DFT results

LiAlTe2 [P41212] by DFT-HSE06 → calculated E_gap 2.7 eV
HfMoO4(TeO3) [P-1, No. 2] by DFT-HSE06 → calculated E_gap 4.9 eV
PdGa2S4 [Imma, No. 74] by DFT-HSE06 → calculated E_gap 0.6 eV
Li5Fe3Si2O10 [P-1, No. 2] by r2SCAN+U → calculated E_gap 1.1 eV
Ag2CO3 [C2/c] by DFT-HSE06 → calculated E_gap 2.1 eV [experimental value: Ag2CO3 (monoclinic, P21/m): band gap = 2.36 eV (powder, UV-vis diffuse reflectance)]
Ti2RuAl [Fm-3m, No. 225] by DFT-r2SCAN → calculated E_gap 0.0 eV
cubic KAlO2 by DFT-HSE06 → calculated E_gap 4.6 eV
MgAlH4(BH4) [P2] by DFT-HSE06 → calculated E_gap 4.4 eV
BaSF [C2/m, No. 12] by DFT-r2SCAN → calculated E_gap 2.8 eV [experimental value: band gap = 2.7 eV (optical reflectance)]
NiTiF6 [R-3] by r2SCAN+U+rVV10 → calculated E_gap 4.1 eV
AgGaSi2P4 [I-42m, No. 121] by HSEsol → calculated E_gap 1.0 eV
TlCuHgTe2 [Pnma] by DFT-HSE06 → calculated E_gap 0.6 eV
Li4SeO5 [I4, No. 79] by DFT-HSE06 → calculated E_gap 4.2 eV
Sr2HfO4 [Cmce, No. 64] by DD-r2SCANH with spin-orbit coupling → calculated E_gap 6.7 eV
LaBiFe2O6 [R3] by DFT-HSE06 → calculated E_gap 3.2 eV [experimental value: LaBiFe2O6 (orthorhombic perovskite, Pnma): band gap = 2.17 eV (ceramic, UV-Vis-NIR diffuse reflectance)]
LaPtIn2 [Cmcm, No. 63] by DFT-r2SCAN → calculated E_gap 0.0 eV